When C (Fd-3m) is measured, the bulk modulus is 443 GPa (diamond). diamond (C) was studied in rev-vdW-DF2, where its bulk modulus B_0 equals 429 GPa.